At the r2SCAN level, Cu₄BaSb₂ [R-3m] shows an average partial charge on barium by Bader partitioning of 1.21 e, an average partial charge on copper by Bader partitioning of 0.02 e and an average partial charge on antimony by Bader partitioning of -0.63 e.
At the r2SCAN level, orthorhombic Eu₂SiO₄ shows a V/N of 13.7 Å3/atom. Experimentally, Eu2SiO4 (Pnma) has a volume of 14.10 Å³/atom (diffraction).
According to r2SCAN, PdNb₂Ti [P4mm] has an absorptive part of the interband relative permittivity at 3 eV of 15 and an absorptive part of the interband relative permittivity at 5 eV of 12.
At the r2SCAN level, Cs5Au3F [I4/mcm] shows an electric field gradient (EFG) Vzz at fluorine nuclei of -0.30 ×10²¹ V/m² and a F quadrupolar asymmetry parameter ηQ of 0.00.
According to r2SCAN, Cu₄Ni₃Hf₂ [C2/m] has a hyperbolic bandwidth of 0.00 eV and an interband ε2 averaged over 800–2500 nm of 63.
At the r2SCAN level, Mg₄CaGe₃ [P4/mmm] shows a DOS at EF of 0.17 per eV per atom.
At the r2SCAN+U+rVV10 level, MnHgBr₃ [C2/m] shows a magnitude of the Mn spin magnetic moment with spin-orbit coupling of 4.51 μ_B.
According to r2SCAN+U, ordered Ba₀.₂Sr₀.₈FeO₃ [Cmmm] has a modulus of elasticity in shear of 100 GPa, a Young modulus of 249 GPa, a Poisson ratio of 0.24, a crystal density of 5.76 g/cc, a modulus of hydrostatic compression of 161 GPa and a universal anisotropy index A^U of 0.08.